Computed values

Compound; Space group; Case; Theory; Remark; Result; experiment
Co3PdSi4; R3; -; GFN1-xTB (tight binding); -; volume per atom 12.3 Å3/atom; -
tetragonal MnFe6Pd; P4/mmm, tetragonal; -; MACE-MPA-0 (machine-learned potential); -; lowest q = 0 optical phonon frequency ν_opt (minus sign if imaginary) 113.9 cm-1; -
rock-salt ScN; Fm-3m, cubic; -; PW91; -; density of states N(E) averaged over approximately E_F ± 0.2 eV 0.021 states/eV per atom; -
monoclinic CoNi3Si8; C2/m, monoclinic; +2% [010] uniaxial strain; LDA; -; volume per atom 12.7 Å3/atom; -
monoclinic SrLiFeO3; P2/m, monoclinic; -; r²SCAN; -; net magnetic moment μ 0.50 μB per atom; -
triclinic YTaBr7Cl; P1, triclinic; -; PBE+D3(BJ); doubtful; m_e* 1.82 mₑ; -
Sr-åkermanite (Sr2MgSi2O7); -; -; PBEsol; -; volume per atom 13.8 Å3/atom; volume = 13.81 Å³/atom (293 K, diffraction)
tetragonal ordered Sr0.5Ca0.5ZrO3; I-42m, tetragonal; -2% [001] uniaxial strain; PBEsol; -; volume per atom 13.2 Å3/atom; -
Li8VO6; R-3; +0.75% biaxial strain in the (0001) plane; PW91; -; net magnetic moment μ 0.07 μB per atom; -
tetragonal ordered In0.25Ga0.5Al0.25P; P-4m2, tetragonal; +4.5% [001] uniaxial strain; PBEsol; -; volume per atom 21.8 Å3/atom; -
trigonal ordered Ge0.5Si2Sn0.5C2; P3m1, trigonal; under biaxial strain of +0.8% in the (11-20) plane; PBE; -; "unit cell dimension a 3.323 Å; c-axis length 14.30 Å; mass per unit volume 4.297 g/cm³; average nearest-neighbor distance 1.972 Å; smallest first-neighbour distance of germanium 2.317 Å; maximum first-shell bond length around germanium 2.442 Å"; -
hexagonal Rb3As; -; under biaxial strain of +2% in the (0001) plane; PBE; -; out-of-plane strain ε_⊥ for the (0001) orientation -0.604 %; -
ZrTiSn2S8; -; sheet; PBEsol; -; hole effective mass (harmonic mean over directions) 0.625 mₑ; -
CsCl-type CsAu; -; -; PET-OMat-S (machine-learned potential); -; volume per atom 41.8 Å3/atom; volume = 38.71 Å³/atom (diffraction)
orthorhombic HfTiN; Cmmm, orthorhombic; -; PBE; -; density of states N(E) averaged over approximately E_F ± 0.2 eV 0.462 states/eV per atom; -
beta-NaFeO2-type ZnGeN2; -; applied [001]–[010] shear of +1.5%; HSE06@PBE; -; theoretical energy gap 3.26 eV; unstrained ZnGeN2 (orthorhombic, Pna21): band gap = 3.3 eV